Simulation summary

| Formula | Space group | Case | Theory | Remark | Calculated band-gap energy [eV] | experiment |
|---|---|---|---|---|---|---|
| Al6PAs5 | Pm | - | mBJ | - | 2.1 | - |
| Si | - | - | SCAN | - | 0.8 | band gap = 1.1 eV (diamond structure, 0 K) |
| MnPtTe2 | P-3m1 | (10-10) surface, 11.1 Å film | DFT-PBE | - | 0.0 | - |
| Ga$_{2}$Tl$_{2}$SeTe$_{3}$ | No. 63 | - | DFT-PBE | - | 0.6 | - |
| HfSSe | No. 10 | sheet, 2 layers thick | HSE06@PBE | - | 1.4 | - |
| Sn$_{2}$SSe$_{3}$ | No. 6 | sheet, 1L nanosheet | HSE06@PBE | - | 1.4 | - |
| Se | P3121 | - | DFT (LDA) | - | 0.4 | band gap = 1.8 eV (0 K) |
| GaInP$_{2}$ | No. 31 | - | DFT-r2SCAN | - | 1.5 | Ga0.5In0.5P (alloy, F-43m): band gap = 1.85 eV (direct) |
| In2TeSe | Cm | sheet, 1 layer | HSE06@PBE | - | 2.1 | - |
| BiSbTe3 | P21/m | sheet, 1 layer | DFT (LDA) | - | 0.8 | - |
| GeSiO4 | Cmmm | (010) surface, 12.4 Å film | DFT-HSE06 | - | 3.8 | - |
| GeP | No. 12 | sheet, 2 layers thick | HSE06@PBE | - | 1.2 | bulk GeP (C2/m): band gap = 0.9 eV |
| ZrSnSTeSe2 | - | sheet | DFT (LDA) | - | 0.0 | - |
| SnGeBi$_{4}$Te$_{8}$ | No. 8 | sheet, 1L nanosheet | PBE0@PBE | - | 1.1 | - |
| BaRbI$_{3}$ | No. 62 | - | DFT (LDA) | - | 3.5 | - |
| GaInSe$_{2}$ | No. 160 | sheet, 4 layers thick | rVV10 | - | 0.3 | - |
| ZnCl$_{2}$ | No. 166 | - | HSE06@PBE | - | 5.7 | - |
| InI(0 0 1) surface | No. 63 | 7.0 Å thick layer | DFT-HSE06 | - | 2.3 | - |
| PbSnO2 | Imma | - | HSE06@PBE | - | 1.6 | - |
| AlSc$_{5}$N$_{6}$ | No. 10 | - | DFT-PBE | - | 0.2 | - |
| LuYO$_{3}$ | No. 156 | - | PBE0@PBE | - | 6.7 | - |
| Ta$_{2}$O$_{5}$(0 1 0) surface | No. 59 | 13.1 Å thick layer | DFT-PBE | - | 1.1 | Ta2O5 (phase not stated): band gap = 4.0 eV (n-type) |
| T2-phase NbNaO$_{3}$ | - | - | HSE06@PBE | - | 3.5 | NbNaO3 (perovskite, Pbcm): band gap = 3.3 eV |
| Li3Cl2I | I4/mmm | (100) surface, 9.7 Å film | DFT-HSE06 | doubtful: the cell's symmetry or starting geometry may have kept it from a lower structure | 3.9 | - |